Q: What does AM05 give for D03 triiron aluminide?
A: The bulk modulus is 195 GPa.
In the lab, it shows a bulk modulus of 147 GPa (sound velocities).

Task: estimate the vdW-DF-cx result for rock-salt caesium hydride (space group Fm-3m).
Answer: bulk modulus 10 GPa
As measured, it has a bulk modulus of 8 GPa (powder, high-pressure X-ray diffraction).

Q: What does optB88-vdW give for BeAlSiO4(OH) (space group P21/c)?
A: The bulk modulus is 148 GPa.
As measured, BeAlSiO4(OH) (P21/c) has a bulk modulus of 159 GPa (euclase, single crystal, isothermal, pressure derivative assumed 4, static compression).

Task: estimate the OFR2 result for C15 Mo₂Zr.
Answer: bulk modulus 201 GPa
Measurements on Mo2Zr (Fd-3m) find a bulk modulus of 200.4 GPa (longitudinal and transverse sound velocities).

Task: estimate the revPBE result for ferrosilite (iron(II) metasilicate) (space group Pbca).
Answer: bulk modulus 87 GPa
Experiment gives it a bulk modulus of 101 GPa (295 K, Voigt-Reuss-Hill average of measured elastic constants).

Q: What does HSE06 give for rock-salt ytterbium(II) selenide (space group Fm-3m)?
A: The bulk modulus is 49 GPa.
Experiment gives it a bulk modulus of 61 GPa.

Q: What does vdW-DF3-opt2 give for LiCaAlF6 (space group P-31c)?
A: The bulk modulus is 72 GPa.

Task: estimate the MS2 result for chalcopyrite zinc germanium diphosphide.
Answer: bulk modulus 88 GPa
In the lab, it shows a bulk modulus of 79 GPa (energy-dispersive x-ray diffraction in a diamond anvil cell).